First-principles data

We ran LDA on the osmium aluminum boride OsAl2B2 (P4/mbm, tetragonal) and found that its density of states within about 0.4 eV of the Fermi level is 0.249 states/eV per atom.
When the barium tin germanide Ba4Sn3Ge9 (Cm, monoclinic) is calculated with r2SCAN, the volume is 26.7 Å³ per atom.
When Mo-site Te in wolframite-type MgMoO4 (12.5% Te doping) is calculated with HSE06, the theoretical widest gap near the Fermi level is 4.127 eV and the theoretical gap between filled and empty levels is 4.127 eV. In the lab, MgMoO4 (C2/m) shows an optical gap of 4.97 eV (the energy at which the edge's Urbach tails converge, from 100 to 500 K, by optical absorption, on a single crystal).
When the In2TeS (110) surface (Pmn21, orthorhombic) (t_film = 15.6 Å) is calculated with HSE06, the ionization potential is 5.29 eV.
When the Hg2Zn3S4Se (010) surface (Cm, monoclinic) (t_film = 5.9 Å) is calculated with PBEsol, the ionization potential is 5.78 eV.
We ran PET-OMat-S (machine-learned potential) on the hafnium tantalum carbide HfTa4C5 (I4/m, tetragonal) (remark: without LO-TO splitting) and found that its highest zone-center phonon frequency is 638 cm⁻¹.
When the magnesium cobalt germanide MgCo4Ge6 (I-42m, tetragonal) is calculated with HISS, the theoretical band gap is 0.00 eV.
When Ti-site Nb in Ti-Co-Al compound TiCoAl (I4mm, tetragonal) (1 in every 9 substituted) is calculated with HSE06, the density of states within about 0.4 eV of the Fermi level is 0.603 states/eV per atom.
When neutral interstitial O in Ru-Rh compound Ru4Rh5 (I4/mmm, tetragonal) (27-site supercell) is calculated with AM05, the density of states within about 0.4 eV of the Fermi level is 0.953 states/eV per atom.
We ran r2SCAN on a neutral Mg vacancy in Mg-La-Zn-In compound MgLaZnIn2 (I-4m2, tetragonal) (25-atom cell, μ_i = μ_i(pure element)) and found that its formation energy is 0.57 eV.
We ran PBEsol on Ir-site Ru in Ir-Ni-Ga compound Ir2NiGa (Fm-3m, cubic) (1 in every 16 substituted) and found that its substitution energy is 0.12 eV.
We ran PET-OMAD-S (machine-learned potential) on a neutral Au vacancy (next to 3 Au, 3 Ga, 3 In and 1 Sn) in Au-In-Ga-Sn compound Au3InGaSn (P21/m, monoclinic) (24-atom cell, μ_i = μ_i(pure element)) and found that its formation energy is 0.91 eV.
When Sb-site Si in In5NAs3Sb (R3m, rhombohedral) (1 in every 4 substituted) is calculated with PBEsol, the substitution energy is 0.52 eV.
When the (010) facet of niobium copper telluride NbCuTe2 (P21/m, monoclinic) (t_film = 5.7 Å) is calculated with PBEsol, the ionization potential is 4.52 eV.
We ran r2SCAN on the (0001) facet of platinum gold antimonide Pt3AuSb8 (R-3, rhombohedral) (t_film = 7.5 Å) and found that its mean distance to the nearest neighbour is 2.662 Å, its distance between the film's outermost nuclei is 6.468 Å and its shortest distance between two atoms is 2.626 Å.
When Ti-site Co in L12 TiPd3 (Pm-3m, cubic) (1 in every 8 substituted) is calculated with r2SCAN, the substitution energy is 2.56 eV.
When Ga-site Si in indium gallium aluminum phosphide In3GaAl4P8 (P3m1, trigonal) (1 in every 4 substituted) is calculated with PBEsol (remark: doubtful), the net spin moment of the cell is 0.333 μB and the largest spin moment on one atom is 0.039 μB.
We ran HSE06 on the InAl2NAs2 (010) surface (Cm, monoclinic) (t_film = 5.6 Å) (remark: doubtful: it includes the strain energy of another functional's geometry) and found that its surface energy is 0.67 J/m².
When the indium gallium arsenide In3Ga2As5 (C2, monoclinic) is calculated with LDA, the theoretical band gap is 0.00 eV.
We ran HSE06 on the HfZrAs2S2 (100) surface (Imm2, orthorhombic) (t_film = 3.6 Å) and found that its electron affinity is 3.86 eV.
When the (100) facet of Ca-Pt-Sn compound Ca2Pt2Sn (Immm, orthorhombic) (t_film = 6.7 Å) is calculated with r2SCAN+SOC, the theoretical band gap is 0.00 eV.
When Al4ZrSiO10 (Amm2) is calculated with rigid-ion Morse (force field), the elastic Debye temperature is 637.5 K.
When the Nb-W compound Nb11W (Immm, orthorhombic) is calculated with PBEsol, the density of states within about 0.4 eV of the Fermi level is 1.290 states/eV per atom.
When the (010) facet of Ba-In compound Ba2In (Pnma, orthorhombic) (t_film = 11.7 Å) is calculated with PBEsol, the work function is 2.60 eV.